DFT results

At the revPBE level, gallium(III) antimonide (GaSb) shows a volume of 30.6 Å³/atom.
According to r²SCAN+rVV10, β-tin(II) selenide has a volume of 26.6 Å³/atom. When SnSe (Fm-3m) is measured, the volume is 27.27 Å³/atom (diffraction).